{"formula": "2H-AgInO2", "sg": "#194", "experimental value": "AgInO2 (3-layer polytype, R-3m): highest zone-centre phonon 614 cm⁻¹ (powder, Raman)", "xc": "PBEsol", "remark": "without LO-TO splitting", "top optical phonon [cm⁻¹]": 640}
{"formula": "Cs2TeI6", "sg": "Fm-3m", "xc": "LDA", "remark": "without LO-TO splitting", "top optical phonon [cm⁻¹]": 169}
{"formula": "cubic HfCl2", "sg": "#225", "xc": "PBEsol", "remark": "without LO-TO splitting", "top optical phonon [cm⁻¹]": 264}
{"formula": "TiSiN", "sg": "I-4m2", "xc": "PET-OMAD-S (machine-learned potential)", "remark": "without LO-TO splitting", "top optical phonon [cm⁻¹]": 651}